Computed values

Task: estimate the HSE06 result for Pb4SnS4Se (I4mm).
Answer: cell length a 4.237 Å, lattice constant c 30.23 Å, density 7.066 g/cc, mean nearest-neighbour (NN) spacing 2.834 Å and average distance from Se to its 6 nearest neighbors 3.049 Å

Q: What does WC give for the (100) surface plane of CaPtGeSi2 (I4mm) (film 12.8 angstroms in thickness)?
A: The calculated bandgap energy is 0.00 eV.

Q: What does r²SCAN give for Mg4YPt5 intermetallic (P4/mmm)?
A: The cell length a is 3.348 Å and the lattice constant c is 14.97 Å.

Q: What does SCAN+rVV10 give for Fe13Sn3 (Pm-3m)?
A: The net spin moment is 2.12 Bohr magnetons per atom.

Task: estimate the r2SCAN+D3(BJ)-ATM result for a neutral P vacancy (site 5 of 5) in InGa6P5As2 (R3m) (pure-element reservoirs, 42-atom supercell).
Answer: E_form 3.97 eV

Q: What does rVV10 give for neutral interstitial F in ordered Hf0.4Zr0.2Ti0.4S2 (P-3m1) (pure-element reservoirs, 45-atom supercell)?
A: The E_form is -1.32 eV.

Task: estimate the r²SCAN result for the (110) surface plane of Sc5SnBi4 intermetallic (I4/m) (film 13.2 angstroms in thickness).
Answer: surface energy σ 0.82 J/m2

Q: What does r²SCAN give for a neutral P vacancy (8-fold site) in Ba2MgP2 (Cmc21) (30-atom cell) (remark: doubtful: the moment doesn't fit the electron count, so bands are partly filled on this k-mesh)?
A: The total spin magnetic moment of the cell is 0.833 μB and the largest local spin magnetic moment μ_spin is 0.079 μB.

Task: estimate the HSE06 result for the (11-20) surface plane of ordered PbSe0.5Te0.5 (R3m) (film 4.3 angstroms in thickness).
Answer: calculated bandgap energy 1.69 eV
When bulk PbSe0.5Te0.5 (alloy, Fm-3m) is measured, the band gap is 0.3 eV (300 K, optical gap).

Task: estimate the PBEsol result for a neutral N vacancy (site 1 of 2) in La3Si2N3O4 (I-4m2) (pure-element reservoirs, 48-atom supercell).
Answer: E_form 2.90 eV

Task: estimate the r2SCAN+rVV10 result for a sheet of InGe6Te8 (R-3) (1 layer).
Answer: E_form 0.09 eV atom⁻¹

Q: What does HSEsol give for a Si dopant on a Se site (site 2 of 4) in 4Hc-tantalum(IV) selenide (12.5% Si doping)?
A: The density of states N(E) averaged over approximately E_F ± 0.4 eV is 0.493 states/eV per atom.